DFT results

GeSc2Se2Te2 (space group I-4m2), +0.75% biaxial strain in the (001) plane
functional: optB88-vdW
remark: doubtful: the gap is so narrow that the bands may be crossed or inverted
computed minimum vertical band gap: 0.317 eV

monoclinic In2GaAl3N6 (space group Cm), -1.2% (001) biaxial strain
functional: PBE0@PBE
computed minimum vertical band gap: 3.354 eV

trigonal ordered In0.5Al0.5N (space group P3m1)
functional: PBE0@PBE
computed minimum vertical band gap: 1.859 eV
observed: In0.5Al0.5N (alloy, wurtzite, P63mc): optical gap 2.56 eV (film, sputtered on sapphire, degenerate n-type 10^20-10^21 cm-3, Burstein-Moss shifted)

orthorhombic GeSi2O6 (space group C222)
functional: GLLB-SC
computed minimum vertical band gap: 7.812 eV

rhombohedral Li8HfO6 (space group R-3)
functional: LAK
computed minimum vertical band gap: 6.466 eV

HfTiO4 (space group Pc), -0.75% uniaxial strain along [001]
functional: HSE
computed minimum vertical band gap: 5.112 eV

monoclinic As4P3Cl3 (space group Pc), (001) biaxial strain, ε∥ = +2.25%, ε⊥ = 0
functional: HSE06@PBE
computed minimum vertical band gap: 1.237 eV

tetragonal PbZrO3 (space group P4mm)
functional: GLLB-SC
computed minimum vertical band gap: 4.641 eV

orthorhombic Pb3F5I (space group Cmc2_1), under 4.5 GPa pressure
functional: rSCAN
computed minimum vertical band gap: 3.981 eV

MoS3, ultrathin sheet
functional: GGA-PBEsol
computed minimum vertical band gap: 0.807 eV

cubic AgNbO3 (space group Pm-3m), in the unit cell of NaNbO3
functional: TASK
computed minimum vertical band gap: 2.272 eV
observed: AgNbO3 (Pbcm): optical gap 2.8 eV (roughly, at an unstated temperature, by optical absorption, on a polycrystal)

rhombohedral ordered Ge0.5Sn0.5S0.5Se0.5 (space group R3m), -1% (0001) biaxial strain
functional: r²SCAN
remark: doubtful: the gap is so narrow that the bands may be crossed or inverted
computed minimum vertical band gap: 0.226 eV

trigonal GeY2Sb2Te7 (space group P3m1)
functional: HSE06@PBE
computed minimum vertical band gap: 0.836 eV

SnS2, ultrathin sheet
functional: HSE06@PBE
computed minimum vertical band gap: 2.754 eV

trigonal ordered In0.5Ga0.5N (space group P3m1)
functional: GW (G0W0 from PBE)
computed minimum vertical band gap: 0.786 eV
observed: In0.5Ga0.5N (alloy, wurtzite, P63mc): band gap 1.75 eV (film, 295 K, optical absorption)

MgO, +1.5% strain along the [110] axis, no transverse cell relaxation
functional: GW (G0W0 from PBE)
computed minimum vertical band gap: 6.648 eV
observed: unstrained MgO (rock salt, Fm-3m): band gap 7.83 eV

rhombohedral YSc2In2N5 (space group R-3m), +0.5% (11-20) biaxial strain
functional: GGA-PBE
computed minimum vertical band gap: 1.772 eV

ZrSn2PtSe8 (space group C2/m)
functional: GGA-PBEsol
remark: doubtful: the gap is so narrow that the bands may be crossed or inverted
computed minimum vertical band gap: 0.051 eV

hexagonal Li3Sb (space group P6_3/mmc)
functional: GW (G0W0 from PBE)
computed minimum vertical band gap: 2.575 eV
observed: Li3Sb (Fm-3m): smallest direct gap 3.1 eV (film, optical)

trigonal CuI (space group P3m1)
functional: PBE+D3
computed minimum vertical band gap: 1.754 eV
observed: CuI (F-43m): band gap 2.9 eV (298 K, direct)

zinc blende Si0.5Ge0.5 (space group F-43m)
functional: r²SCAN
computed minimum vertical band gap: 2.108 eV

tetragonal Ga2AlP3 (space group I-4m2), -0.5% [100] uniaxial strain
functional: HSE06@PBE
computed minimum vertical band gap: 2.510 eV

rhombohedral Mg2AsI (space group R3m), under 2 GPa pressure
functional: GGA-PBE
computed minimum vertical band gap: 0.837 eV

tetragonal ZrGeO4 (space group I-4m2), under 8 GPa pressure
functional: GW (G0W0 from PBE)
computed minimum vertical band gap: 5.717 eV

trigonal PtOSe (space group P3m1)
functional: HSE06+SOC
computed minimum vertical band gap: 1.503 eV

MgZnO2 (space group P3m1)
functional: PBE0@PBE
computed minimum vertical band gap: 4.235 eV
observed: MgZnO2 (alloy, P63mc): band gap 4.5 eV (film)

orthorhombic CdZn2O3 (space group Imm2), (100) biaxial strain, ε∥ = +1.5%, ε⊥ = 0
functional: GGA-PBE
remark: doubtful: the gap is so narrow that the bands may be crossed or inverted
computed minimum vertical band gap: 0.109 eV

rhombohedral Cs2FBr (space group R-3m)
functional: vdW-DF-cx
computed minimum vertical band gap: 4.656 eV

AlN, under 3 GPa pressure
functional: GGA-PBEsol
computed minimum vertical band gap: 4.173 eV
observed: AlN (wurtzite, P63mc) at ambient pressure: band gap 6.1 eV (0 K)

cubic perovskite BaSnO3
functional: GGA-PBEsol
computed minimum vertical band gap: 1.215 eV
observed: smallest direct gap 3.1 eV (cubic perovskite, single crystal, optical transmission)

SnO2 (space group P42/nmc)
functional: PW91
computed minimum vertical band gap: 0.840 eV
observed: SnO2 (P42/mnm): band gap 3.3 eV (powder, diffuse-reflectance absorption edge)

CdTe, -3% [111] uniaxial strain
functional: HSE06@PBE
computed minimum vertical band gap: 1.163 eV
observed: unstrained CdTe (F-43m): band gap 1.5 eV (bulk)